Simulation summary

## K2Tl2SnO6 [C2/m]
r2SCAN results
b-axis electron effective mass: 0.31 m0
effective mass of electrons along the crystallographic a axis: 0.32 m0
me* (⊥ ab): 0.58 m0

## C₉H₁₅CoNO₇P₂ [Cc, No. 9]
r²SCAN+rVV10 results
magnetic moment per atom: 0.00 Bohr magnetons per atom

## Ca₂Rh₂Al₃ [C2/m, No. 12]
r2SCAN results
number of 4d electrons per rhodium atom in filled states: 8.7
rhodium 4d band centre (filled states only, Fermi level at zero): -2.57 eV
number of 3p electrons per aluminum atom in filled states: 2.3
aluminum 3p band centre (filled states only, Fermi level at zero): -2.83 eV

## Ir2ZnAl8 [C2/m]
r2SCAN results
absorption cross section per unit volume of a small sphere in water from 400 to 700 nm: 10 μm²/μm³
absorption cross section per unit volume of a small sphere in water from 700 to 1350 nm: 4.7 μm²/μm³

## V₅S₈ [C2/m, No. 12]
r2SCAN results
hole effective mass at 20 degrees from the direction perpendicular to the bc plane: 0.69 m0
mh* (∥ b): 1.5 m0
mh* (20° from c): 2.4 m0

## Cu3MnO6 [P21/c]
r²SCAN+U results
logarithmic volume derivative of the magnetic moment: 0.14
bulk modulus of elasticity: 148 GPa

## K₄NpO₂(SO₄)₂Cl [P2/c, No. 13]
r²SCAN+U results
Cl NQCC (absolute value): 1.30 MHz
max. NQR freq. (Cl): 0.698 MHz

## Tl₂GaVCl₆ [P1̄, No. 2]
r²SCAN+U+rVV10 shifted to the HSE06 gap results
real part of the refractive index at 589 nm with the electric field 37° off the b axis: 2.20
real part of the refractive index at 589 nm with the electric field 54° off the b axis: 2.40
index of refraction at 26° to the a-axis for a wavelength of 589 nm: 2.48

## Y₂PuN₃ [C2/m, No. 12]
r2SCAN results
DOS at EF with SOC: 0.47 per eV per atom

## Ga₂Te₂S [Cc, No. 9]
r²SCAN+rVV10 results
average Ga Bader charge: 0.89 e
average Te Bader charge: -0.43 e
average S Bader charge: -0.90 e

## AgMo₂O₂(PO₄)(P₂O₇) [P2₁/c, No. 14]
r²SCAN+U results
effective mass of electrons: 6.20 m0

## Cu6AmO8Cl [Fm-3m]
r²SCAN+U results
ε′(633 nm): 7.0
imaginary part of the dielectric function at 633 nm: 3.2

## VNiPt₄ [Cmmm, No. 65]
r2SCAN results
logarithmic volume derivative of the magnetic moment: 2.94
bulk modulus of elasticity: 250 GPa

## C₁₇H₁₇BrO₄ [P1̄, No. 2]
r²SCAN+rVV10 results
heat of formation: -0.19 eV atom⁻¹

## HgAs₂ [C2/m, No. 12]
r²SCAN+rVV10 results
imaginary part of the dielectric constant due to interband transitions at 0.5 eV: 7.0
imaginary part of the dielectric constant due to interband transitions at 0.75 eV: 12
imaginary part of the dielectric constant due to interband transitions at 1 eV: 16
imaginary part of the dielectric constant due to interband transitions at 1.25 eV: 16
imaginary part of the dielectric constant due to interband transitions at 1.5 eV: 18
imaginary part of the dielectric constant due to interband transitions at 2 eV: 21

## Li₄Mn₃O₇ [P1̄, No. 2]
r²SCAN+U results
average QTAIM atomic volume of Li: 2.9 Å3
average QTAIM atomic volume of Mn: 7.4 Å3
average QTAIM atomic volume of O: 12.9 Å3

## V₂O₄F [Cc, No. 9]
r²SCAN+U results
largest local spin moment inside an integration sphere: 0.70 μ_B
energy of the lowest competing magnetic order relative to the lowest altermagnetic order: -1.0 meV per magnetic atom

## RbCO₂N₅ [Cc, No. 9]
r2SCAN results
heat of formation: -0.14 eV atom⁻¹

## NaCaFeAmO₆ [F4̄3m, No. 216]
r²SCAN+U results
heat of formation: -2.23 eV atom⁻¹

## Ni₂IrGa [F4̄3m, No. 216]
r2SCAN results
Ir magnetic moment: 0.25 μ_B

## Y₆Zn₅In [Immm, No. 71]
r2SCAN results
number of 4d electrons per yttrium atom in filled states: 2.4
yttrium 4d band centre (filled states only, Fermi level at zero): -1.75 eV
number of 3d electrons per zinc atom in filled states: 9.9
zinc 3d band centre (filled states only, Fermi level at zero): -7.18 eV
number of 5s electrons per indium atom in filled states: 1.2
indium 5s band centre (filled states only, Fermi level at zero): -5.86 eV

## Ba₂CuMoO₆ [I4/mmm, No. 139]
r²SCAN+U results
Cu NQCC (absolute value): 101 MHz
max. NQR freq. (Cu): 50.3 MHz
electric field gradient Vzz at Mo: -7.53 ×10²¹ V/m²
asymmetry parameter η of the Mo EFG tensor: 0.03
Mo NQCC (absolute value): 4.00 MHz
max. NQR freq. (Mo): 1.20 MHz

## RbBiOsO₆ [P312, No. 149]
HSE06 results
calculated minimum direct band gap: 1.36 eV
calculated band gap with SOC: 0.96 eV
calculated minimum direct band gap with spin-orbit coupling: 1.16 eV

## PdC₁₀N₂H₁₀Cl₆ [P1̄, No. 2]
r²SCAN+rVV10 results
electron density-of-states effective mass: 4.6 m0
conduction band effective density of states Nc at 300 K: 2.5e+20 per cm³
energy separation between the two lowest conduction bands: 0.26 eV
mdh*: 18 m0
effective density of states in the valence band at 300 K: 2e+21 per cm³
energy offset between the first and second valence bands: 0.01 eV

## CsHoZnTe₃ [Cmcm, No. 63]
r²SCAN+rVV10 results
volume per atom: 35.2 Å^3/atom
lab value: volume 35.31 Å³/atom (153 K, diffraction)

## ZnAuF₅ [P1̄, No. 2]
HSE06 results
calculated band gap: 3.84 eV

## SrIrF6 [R-3]
r2SCAN results
heat of formation: -2.65 eV atom⁻¹

## Bi24O33(AsO4)2 [P222]
r2SCAN results
number of 6s electrons per bismuth atom in filled states: 1.7
mean energy of the filled bismuth 6s states measured from the valence band edge: -8.86 eV
number of 6p electrons per bismuth atom in filled states: 1.4
mean energy of the filled bismuth 6p states measured from the valence band edge: -4.05 eV
number of 4s electrons per arsenic atom in filled states: 0.5
mean energy of the filled arsenic 4s states measured from the valence band edge: -8.97 eV

## CoTa₂O₆ [P321, No. 150]
HSE06 results
calculated minimum direct band gap: 3.98 eV
calculated band gap with SOC: 3.84 eV
lab value: CoTa2O6 (trirutile, P42/mnm): band gap 3.22 eV (powder, UV-Vis diffuse reflectance)

## FeUO₄ [Pca2₁, No. 29]
r²SCAN+U results
average Fe Bader charge: 1.54 e
average U Bader charge: 3.05 e
average O Bader charge: -1.15 e

## HfCo2Ga5 [I4/mmm]
r2SCAN results
Co–Ga nearest-neighbor distance: 2.37 angstrom
Hf–Ga nearest-neighbor distance: 2.78 angstrom

## SrNi₂Sn [Pmma, No. 51]
r2SCAN results
electric field gradient Vzz at Sr: -2.15 ×10²¹ V/m²
asymmetry parameter η of the Sr EFG tensor: 0.82
Sr NQCC (absolute value): 15.9 MHz
max. NQR freq. (Sr): 2.50 MHz
electric field gradient Vzz at Sn: -7.53 ×10²¹ V/m²
asymmetry parameter η of the Sn EFG tensor: 0.25